r2SCAN+rVV10 gives ordered Sn0.5Si0.5O2 (P21) an atomic volume of 12.0 Å3/atom.
HSE06 predicts that Na2BeS2 (Ibam) has an atomic volume of 18.4 Å3/atom.
r²SCAN predicts that Hf2TaC (P21/m) has an atomic volume of 16.7 Å3/atom.
r²SCAN predicts that V6SiN7 (R-3m) has an atomic volume of 8.4 Å3/atom.
In the lab, AgGaS2 (I-42d) shows a volume of 21.30 Å³/atom (diffraction). r²SCAN predicts that silver gallium sulfide (P42/mbc) has an atomic volume of 20.6 Å3/atom.
HSE06 predicts that BiPaO4 (R-3m) has an atomic volume of 13.6 Å3/atom.
r2SCAN+U predicts that Ni3VO5 (P21/m) has an atomic volume of 10.0 Å3/atom.
r2SCAN+U gives TiRuO4 (I41md) an atomic volume of 10.6 Å3/atom.
r²SCAN predicts that YV6W (Pmmn) has an atomic volume of 16.2 Å3/atom.
r2SCAN+rVV10 predicts that ordered BiTe0.5Se2.5 (I4/mmm) has an atomic volume of 30.0 Å3/atom.
r²SCAN gives Cu2Zn3O4 (Pca21) an atomic volume of 12.0 Å3/atom.
PBEsol predicts that Ti3Mn5Al (P63/mcm) has an atomic volume of 12.6 Å3/atom.
r²SCAN gives Pd5C3Bi (P-3m1) an atomic volume of 15.3 Å3/atom.
r2SCAN+U predicts that BiFe2TaO8 (Imm2) has an atomic volume of 11.7 Å3/atom.
r²SCAN predicts that AuGaAl (R-3m) has an atomic volume of 18.3 Å3/atom.
r2SCAN+U predicts that Be4MnO5 (Pmn21) has an atomic volume of 7.8 Å3/atom.
r²SCAN gives NiBe3O (P-4m2) an atomic volume of 8.1 Å3/atom.
r²SCAN gives BaAu3GaS4 (C2/m) an atomic volume of 24.9 Å3/atom.
r²SCAN predicts that SrCdAlF7 (P21/c) has an atomic volume of 12.8 Å3/atom.
r²SCAN predicts that Sm2YCuO5 (P-6m2) has an atomic volume of 16.2 Å3/atom.
r2SCAN+rVV10 gives Cu2CoSe3 (P321) an atomic volume of 17.4 Å3/atom.
r²SCAN predicts that LiCa3Ni2N3 (Cccm) has an atomic volume of 14.9 Å3/atom.
r²SCAN predicts that Ag3Fe3Sc2O3F12 (R32) has an atomic volume of 14.3 Å3/atom.
r2SCAN+rVV10 gives Cu3AlAs2 (Cm) an atomic volume of 16.4 Å3/atom.